Calculated properties

Calculations on ZrTiO4 [Pc, monoclinic] (constrained to the HfZrO4 lattice) with DFT (PBEsol) (remark: without LO-TO splitting) yield a highest-frequency Γ mode without LO–TO splitting of 724 1/cm. When unstrained ZrTiO4 (zirconium titanate, Zr/Ti disordered, Pbcn) is measured, the highest zone-centre phonon is 790 cm⁻¹ (powder, Raman spectroscopy).

With HSE06+BSE, we obtain for SrPbSn2O6 [Imm2, orthorhombic] a n_BSE(589 nm) of 2.324.

With PET-OMat-S (machine-learned potential), we obtain for Be2Hg5Te7 [R3m, rhombohedral] a formation energy of -0.1 eV/atom.

With r2SCAN meta-GGA, we obtain for Ga2NAs [P3m1, trigonal] (under biaxial strain of -1% in the (0001) plane) an a-axis lattice constant of 3.548 Å, a lattice parameter c of 6.029 Å, a ρ of 5.769 g/cc, an average nearest-neighbor distance of 2.085 Å, a minimum distance from As to its nearest neighbors of 2.326 Å and a maximum distance from As to its first-shell neighbors of 2.452 Å.

Calculations on TaCuAg [P4/nmm, tetragonal] with DFT-LDA yield an average volume per atom of 15 A^3/atom.

With DD-r2SCANH, we obtain for Mg6NPSb2 [Fm-3m, cubic] a theoretical Eg of 1.4 eV.

With r2SCAN+D3(BJ)+SOC, we obtain for Y4CuZn [P4/mmm, tetragonal] an average volume per atom of 25 A^3/atom.

With MACE-MPA-0 (machine-learned potential), we obtain for La3ScO6 [R-3, rhombohedral] an average volume per atom of 17 A^3/atom.

With DFT (PBEsol), we obtain for GaVO4 [Cmcm, orthorhombic] a theoretical Eg of 3.1 eV.

Calculations on Ga4NP2As [Pmm2, orthorhombic] with rSCAN yield a theoretical Eg of 0.0 eV.

With DFT (PBEsol), we obtain for Li3Bi [Immm, orthorhombic] (remark: doubtful) an electron effective mass of 0.35 m_e.

Calculations on SrGaAlS4 [P4/nbm] with DFT (PBEsol) yield an average volume per atom of 23 A^3/atom.